tetragonal CsN2Pa (space group I-42d); r²SCAN; calculated E_g (direct) 0.54 eV
pyrochlore Ge2O7Y2; HSE; calculated E_g (direct) 5.31 eV; calculated E_g^SOC 5.19 eV
trigonal IInMgO6 (space group P321); HSE; calculated E_g (direct) 3.64 eV
AlTe2Br4 (space group I4/mmm); HSE; calculated E_g (direct) 1.34 eV; calculated E_g^SOC 1.40 eV
hexagonal AlBeCuS7Si2 (space group P61); HSE; calculated E_g (direct) 2.78 eV
orthorhombic GeMgN2 (space group Pna21); HSE; calculated E_g (direct) 4.15 eV; calculated E_g^SOC 4.15 eV [observed: GeMgN2 (Pna21): band gap = 4.28 eV (film, optical transmittance)]
orthorhombic NiO3Sr (space group Pnma); HSE; calculated E_g (direct) 3.34 eV
LaBN2 (space group R-3c); HSE; calculated E_g (direct) 3.09 eV; calculated E_g^SOC 3.06 eV
Ca2PbTiO6 (space group Pmn21); GGA-PBEsol; calculated E_g (direct) 2.05 eV
CsK3Ge9 (space group I4mm); HSE; calculated E_g (direct) 1.66 eV
Al5MoO9 (space group P-3); HSE; calculated E_g (direct) 3.19 eV
monoclinic AlO9V3 (space group C2/c); HSE; calculated E_g (direct) 3.90 eV